Calculated properties

Zr6MnZn5 (Immm); HSE06; DOS within ~0.4 eV of EF 0.407 states/eV per atom
FeNiGe (P-62m); r2SCAN; ρ 8.247 g cm⁻³; mean nearest-neighbor separation 2.379 Å; a-axis lattice constant 6.070 Å; unit-cell parameter c 3.543 Å; average nearest-neighbor distance around Ni (CN = 4) 2.325 Å
monoclinic manganese ruthenium silicide MnRu7Si4 (Cc, no. 9), dopants far apart; optB88-vdW; DOS within ~0.4 eV of EF 0.790 states/eV per atom; degree of spin polarisation around EF -2.40 %; M_tot per cell 4.939 Bohr magnetons; largest local magnetic moment (spin contribution) 2.364 Bohr magnetons
orthorhombic titanium nickel phosphide Ti4Ni2P3 (Amm2, no. 38), (010) facet, 10.7 Å thick layer; PBEsol; E_surf 2.42 J m-2
tetragonal intermetallic Ti2Ni2GaBi (I-42d, no. 122); HSE06; atomic volume 16.5 Å³/atom
orthorhombic intermetallic Ca3MgIn (Cmcm, no. 63); r2SCAN; a-axis lattice constant 5.496 Å; lattice parameter b 21.16 Å; unit-cell parameter c 5.498 Å; ρ 2.695 g cm⁻³; mean nearest-neighbor separation 3.345 Å; shortest interatomic contact 3.338 Å
tetragonal intermetallic Mg2ScZn (P4mm, no. 99), (110) facet, 17.8 Å thick layer; r2SCAN; mean nearest-neighbor separation 2.887 Å; vertical distance between the film's topmost and bottommost nuclei 15.89 Å; shortest interatomic contact 2.779 Å
monazite-type O4SeSr; r2SCAN; atomic volume 14.6 Å³/atom [expt.: volume = 14.52 Å³/atom (diffraction)]
orthorhombic nickel aluminum germanide Ni4AlGe (Pmc21, no. 26), point defect V_Ge[0], supercell of 24 atoms; HSE06; DOS within ~0.4 eV of EF 0.403 states/eV per atom
cubic copper indium titanium selenide Cu3InTiSe4 (P-43m, no. 215); HSE06; me* 1.66 m_e
NbW3Se7Te (P3m1), Sb substituting for W (site 1 of 3), 1 in 9; HSE06+D3(BJ); DOS within ~0.4 eV of EF 0.250 states/eV per atom
Ca2C2At (C2/c), (010) surface, 8.5 Å film; PBEsol; E_surf 0.69 J m-2
trigonal intermetallic Ca3ZnAl3Sn2 (P31m, no. 157), point defect V_Al[0], supercell of 27 atoms; PBEsol; average nearest-neighbor outward relaxation at the defect site 0.036 Å; displacement d_max of the most displaced host atom 0.142 Å
rhombohedral AsCa2I (R-3m, no. 166); HSE06; atomic volume 31.3 Å³/atom [expt.: volume = 31.10 Å³/atom (diffraction)]
tetragonal intermetallic Ru4AuAl5 (P4/mmm, no. 123), (101) facet, 8.9 Å thick layer; PBEsol; DOS within ~0.2 eV of EF 0.680 states/eV per atom
trigonal niobium vanadium phosphide NbVP (P31m, no. 157), point defect Mo_V, on 1 of 9 sublattice sites; HSE06; substitution energy 0.56 eV
MgAl2Se4 (R-3m), sheet, 2 layers; r²SCAN+D3(BJ); cleavage energy Ecl 0.26 J m-2
monoclinic OSbSe (C2, no. 5), sheet, 4 layers thick; rVV10; mean nearest-neighbor separation 2.164 Å; separation of the outermost nuclei along the surface normal 14.73 Å; mean interlayer d-spacing 4.279 Å
RbNaS (P4/nmm), (100) surface, 11.6 Å film; HSE06; ionisation energy 4.21 eV
tetragonal magnesium rhodium germanide Mg4Rh5Ge (P4/mmm, no. 123), (110) facet, 8.6 Å thick layer; r2SCAN; calculated E_gap 0.00 eV
LaRu (P63/mmc); PET-MAD-S 1.6 (machine-learned potential); atomic volume 25.2 Å³/atom
monoclinic intermetallic TaVPd10 (C2/m, no. 12); SevenNet-0 (machine-learned potential); ΔHf -0.31 eV/atom
trigonal intermetallic BaZn2Bi2 (P-3m1, no. 164), (10-11) facet, 10.8 Å thick layer; r2SCAN; calculated smallest direct gap 0.504 eV
rhombohedral intermetallic YRuCo2Ga4 (R-3m, no. 166), (10-10) facet, 3.5 Å thick layer; HSE12s; DOS within ~0.2 eV of EF 0.440 states/eV per atom; degree of spin polarisation around EF 3.88 %; largest local magnetic moment (spin contribution) 2.036 Bohr magnetons